PET-OMAD-S+D3(BJ) (machine-learned potential) run on Ga3As2Bi (space group I-4m2) finished: single-crystal elastic constant C44 = 36.39 GPa, ν_VRH = 0.290, v_L (polycrystal) = 3.852 km/s, v_t (polycrystal) = 2.094 km/s, Debye temperature from elastic wave velocities = 239.2 K
MACE-MPA-0 (machine-learned potential) run on PdCo4 (space group I4/mmm) finished: single-crystal elastic constant C44 = 124.3 GPa, ν_VRH = 0.292, v_L (polycrystal) = 5.756 km/s, v_t (polycrystal) = 3.122 km/s, Debye temperature from elastic wave velocities = 454.2 K
LDA run on rhombohedral graphite (C) (space group R-3m) finished: single-crystal elastic constant C44 = 3.44 GPa
PET-OMat-S (machine-learned potential) run on LiNbTeO6 (space group R3) finished: single-crystal elastic constant C44 = 112.9 GPa, ν_VRH = 0.183, v_L (polycrystal) = 6.796 km/s, v_t (polycrystal) = 4.231 km/s, Debye temperature from elastic wave velocities = 608.8 K
SevenNet-l3i5 (machine-learned potential) run on Mn3Ni3SbP2 (space group P-6) finished: single-crystal elastic constant C44 = 53.23 GPa
SevenNet-0+D3(BJ) (machine-learned potential) run on ordered InGa0.5Al0.5O3 (space group P-6m2) finished: single-crystal elastic constant C44 = 87.93 GPa, ν_VRH = 0.327, v_L (polycrystal) = 6.709 km/s, v_t (polycrystal) = 3.399 km/s, Debye temperature from elastic wave velocities = 503.7 K
PBEsol run on rock-salt TiC (space group Fm-3m) finished: single-crystal elastic constant C44 = 171.0 GPa, melting temperature = 3030 K, ν_VRH = 0.214, v_L (polycrystal) = 10.15 km/s, v_t (polycrystal) = 6.119 km/s, Debye temperature from elastic wave velocities = 938.2 K; vs experimental value: C44 175 GPa (NaCl structure), melting point 3200 °C (cubic), Poisson's ratio 0.19 (face centered cubic), longitudinal speed of sound 10.03 km/s (298 K), transverse speed of sound 6.1 km/s (ceramic, 96% dense, pulse-echo ultrasonic), Debye temperature 916 K (single crystal)
EAM (force field) run on PdCo2Fe (space group P4/mmm) finished: single-crystal elastic constant C44 = 87.25 GPa, ν_VRH = 0.353, v_L (polycrystal) = 5.030 km/s, v_t (polycrystal) = 2.399 km/s, Debye temperature from elastic wave velocities = 347.3 K
LDA run on ordered GeS0.5Se0.5 (space group P4/mmm) finished: single-crystal elastic constant C44 = 33.95 GPa, ν_VRH = 0.208, v_L (polycrystal) = 5.191 km/s, v_t (polycrystal) = 3.152 km/s, Debye temperature from elastic wave velocities = 382.6 K
SevenNet-0+D3(BJ) (machine-learned potential) run on ordered GaTe0.25Se0.25S0.5 (space group P3m1) finished: single-crystal elastic constant C44 = 6.80 GPa, ν_VRH = 0.266
PET-OMat-S (machine-learned potential) run on NiPtV2Si2 (space group R3m) finished: single-crystal elastic constant C44 = 52.49 GPa, ν_VRH = 0.340, v_L (polycrystal) = 5.548 km/s, v_t (polycrystal) = 2.732 km/s, Debye temperature from elastic wave velocities = 370.0 K
PW91 run on wurtzite GaN (space group P63mc), on the lattice of AlN finished: single-crystal elastic constant C44 = 80.96 GPa, ν_VRH = 0.369, v_L (polycrystal) = 8.266 km/s, v_t (polycrystal) = 3.771 km/s, Debye temperature from elastic wave velocities = 574.7 K; vs experimental value: unstrained GaN (P63mc): C44 105 GPa (single crystal, 300 K), Poisson's ratio 0.18 (single crystal, 298 K), transverse speed of sound 4.44 km/s (from the single-crystal elastic constants), Debye temperature 600 K (298 K); unstrained GaN (wurtzite, P63mc): longitudinal speed of sound 8 km/s
PET-OMat-S (machine-learned potential) run on PbSiGe2 (space group P-4m2) finished: single-crystal elastic constant C44 = 33.23 GPa, ν_VRH = 0.282, v_L (polycrystal) = 3.741 km/s, v_t (polycrystal) = 2.062 km/s, Debye temperature from elastic wave velocities = 227.6 K
PET-OMat-S (machine-learned potential) run on CrZr4NbN6 (space group P-3m1) finished: single-crystal elastic constant C44 = 161.8 GPa, ν_VRH = 0.276, v_L (polycrystal) = 7.537 km/s, v_t (polycrystal) = 4.195 km/s, Debye temperature from elastic wave velocities = 619.1 K
PBEsol run on B2 RuTi (space group Pm-3m) finished: single-crystal elastic constant C44 = 93.74 GPa, ν_VRH = 0.287, v_L (polycrystal) = 6.675 km/s, v_t (polycrystal) = 3.647 km/s, Debye temperature from elastic wave velocities = 500.8 K
PBEsol run on Al2IrLi (space group Fm-3m), same cell size and shape as LiIrGa2 finished: single-crystal elastic constant C44 = 107.8 GPa, direction-averaged Drude plasma frequency = 7.030 eV, directionally averaged resistivity–mean free path product = 8.521 10⁻¹⁶ Ω m², ν_VRH = 0.294, v_L (polycrystal) = 5.407 km/s, v_t (polycrystal) = 2.921 km/s
SevenNet-0 (machine-learned potential) run on ordered Ba0.5Ca0.5F2 (space group R-3m) finished: single-crystal elastic constant C44 = 33.02 GPa
PET-OMat-S (machine-learned potential) run on Ge5SiN8 (space group I-4) finished: single-crystal elastic constant C44 = 150.1 GPa
PBE run on NiBiO3 (space group R3c) finished: single-crystal elastic constant C44 = 60.54 GPa, largest single-site spin moment (m_max) = 0.647 μB, ν_VRH = 0.305, v_L (polycrystal) = 4.700 km/s, v_t (polycrystal) = 2.491 km/s, Debye temperature from elastic wave velocities = 364.4 K; vs experimental value: NiBiO3 (P-1): ordered moment 1.76 μB (for Ni, 5 K, neutron powder diffraction)
r²SCAN run on B1 ScS finished: single-crystal elastic constant C44 = 36.56 GPa, ν_VRH = 0.269, v_L (polycrystal) = 7.139 km/s, v_t (polycrystal) = 4.016 km/s, Debye temperature from elastic wave velocities = 509.9 K
MACE-MPA-0 (machine-learned potential) run on MgSrS2 (space group P4/mmm) finished: single-crystal elastic constant C44 = 30.91 GPa, ν_VRH = 0.236, v_L (polycrystal) = 5.788 km/s, v_t (polycrystal) = 3.402 km/s, Debye temperature from elastic wave velocities = 392.2 K
EAM (force field) run on CoPtFe (space group P3m1) finished: single-crystal elastic constant C44 = 43.97 GPa, ν_VRH = 0.374, v_L (polycrystal) = 4.158 km/s, v_t (polycrystal) = 1.862 km/s, Debye temperature from elastic wave velocities = 271.0 K
r²SCAN run on rock-salt VN (space group Fm-3m) finished: single-crystal elastic constant C44 = 133.8 GPa, ν_VRH = 0.284, v_L (polycrystal) = 9.479 km/s, v_t (polycrystal) = 5.208 km/s, Debye temperature from elastic wave velocities = 841.7 K; vs experimental value: Debye temperature 420 K (B1, calorimetric, computed per mole of metal atoms only, low-temperature specific heat); VN (Fm-3m): C44 133 GPa (film, line-focus acoustic microscopy), Poisson's ratio 0.256 (film, VRH average of measured elastic constants)
PET-OMat-S (machine-learned potential) run on SnSi5C6 (space group P3m1) finished: single-crystal elastic constant C44 = 137.8 GPa